DFT results

Formula & Symmetry & System & lab value & Method & Remark & Result \\
\hline
rhombohedral SrCaO$_2$ & No. 166 & - & - & rigid-ion Morse (force field) & - & bulk modulus 95 GPa \\
tetragonal Hf$_4$ZrN$_4$ & No. 87 & - & - & HSE06 hybrid DFT & - & V/N 12.9 Å3/atom \\
tetragonal Cd$_4$SSe$_2$Te & No. 115 & P = 4 GPa & - & HSE06 hybrid DFT & - & lowest optical-branch frequency at the BZ center (negative for an imaginary mode) 25.96 cm^-1 \\
orthorhombic yttrium tantalate & No. 36 & - & YTaO4 (C2/c): band gap = 5.0 eV (transmittance) & HSE06 hybrid DFT & - & calculated minimum direct energy gap 5.488 eV \\
monoclinic Pb$_2$SiGe$_3$ & No. 8 & P = 2 GPa & - & HSE06 hybrid DFT & - & calculated E$_g$ 0.00 eV \\
Y6InAgZn4 & I4/mmm & - & - & vdW-DF2 & - & ΔH$_f$ -0.40 eV atom⁻¹ \\
trigonal BaSrAg$_2$P$_2$ & No. 164 & - & - & N12 & doubtful: the gap is so narrow that the bands may be inverted & directionally averaged hole effective mass (harmonic mean) 0.115 m0 \\
tetragonal SrCd$_2$PtPb & No. 107 & fixed SrMg$_2$PtPb cell & - & MACE-MPA-0 (machine-learned potential) & doubtful: it relaxed to a cell whose proportions differ from the given one's by over 8% & lowest optical-branch frequency at the BZ center (negative for an imaginary mode) 49.79 cm^-1 \\